Cm3O3(BO3) (C2/m) was studied in r2SCAN+rVV10, where its volume equals 13.8 Å³ per atom.

As measured, VRbF3 (Pm-3m) has a volume of 14.63 Å³/atom (diffraction). Within r2SCAN+U, VRbF$_{3}$ (P6$_{3}$/mmc) is found to have a volume of 15.5 Å³ per atom.

Mn$_{3}$K$_{2}$S$_{4}$ (P2/c) was studied in DFT (PBE), where its volume equals 22.9 Å³ per atom.

Experimentally, CuFeO2 (R-3m) has a volume of 11.41 Å³/atom (diffraction). delafossite cuprous ferrite was studied in r2SCAN+U+rVV10, where its volume equals 11.3 Å³ per atom.

Within r2SCAN+rVV10, Zn$_{4}$MgTe$_{5}$ (I-4) is found to have a volume of 29.1 Å³ per atom.

Within DFT (r2SCAN), Hf$_{2}$Si$_{2}$SeS (P4/nmm) is found to have a volume of 17.5 Å³ per atom.

Within DFT (PBE), sodium cyanate (Pnma) is found to have a volume of 20.3 Å³ per atom.

Within DFT (r2SCAN), Bi$_{4}$Au$_{3}$Y$_{3}$ (I-43d) is found to have a volume of 25.9 Å³ per atom.

MgTi2B2O (Cmmm) was studied in DFT (PBE), where its volume equals 10.8 Å³ per atom.

NiBiAg$_{2}$LiO$_{5}$ (C2/m) was studied in r2SCAN+U, where its volume equals 13.4 Å³ per atom.

Re$_{7}$B$_{3}$ (P6$_{3}$mc) was studied in DFT (r2SCAN), where its volume equals 11.9 Å³ per atom.

As measured, Na6MnCl8 (Fm-3m) has a volume of 23.59 Å³/atom (diffraction). Within r2SCAN+U, Na6MnCl8 (Fm-3m) is found to have a volume of 23.2 Å³ per atom.

In the lab, CaSO4 (Cmcm) shows a volume of 12.73 Å³/atom (diffraction). calcium sulphate (Fmm2) was studied in DFT (r2SCAN), where its volume equals 12.6 Å³ per atom.

calcium bromide chloride (P2$_{1}$/c) was studied in DFT (PBE), where its volume equals 35.9 Å³ per atom.

Within DFT (r2SCAN), germanium diphosphide (P-42$_{1}$m) is found to have a volume of 21.7 Å³ per atom.

Within DFT (r2SCAN), Ni$_{2}$ZrLu (Amm2) is found to have a volume of 17.3 Å³ per atom.

Al$_{9}$Ni$_{2}$Hf$_{8}$ (P-6m2) was studied in DFT (r2SCAN), where its volume equals 17.2 Å³ per atom.

Within r2SCAN+U, OsMnBiO$_{6}$ (P312) is found to have a volume of 12.4 Å³ per atom.

As measured, LaVO3 (Pnma) has a volume of 12.08 Å³/atom (diffraction). Within r2SCAN+rVV10, lanthanum vanadite (Pnma) is found to have a volume of 11.9 Å³ per atom.

Within DFT (r2SCAN), ZnLi$_{2}$O$_{2}$ (P2$_{1}$/m) is found to have a volume of 10.5 Å³ per atom.

Within DFT (r2SCAN), CaLaIr4 (F-43m) (no spin) is found to have a volume of 18.5 Å³ per atom.

Within DFT (r2SCAN), Ni$_{4}$CoAs$_{2}$ (Pnnm) is found to have a volume of 12.7 Å³ per atom.

Experimentally, Pr2O2Se (P-3m1) has a volume of 19.66 Å³/atom (diffraction). praseodymium oxyselenide (P-3m1) was studied in DFT (PBE), where its volume equals 20.4 Å³ per atom.

Experimentally, Bi2CuO4 (P4/ncc) has a volume of 14.96 Å³/atom (2 K, diffraction). Within r2SCAN+rVV10, Bi2CuO4 (P4/ncc) is found to have a volume of 14.7 Å³ per atom.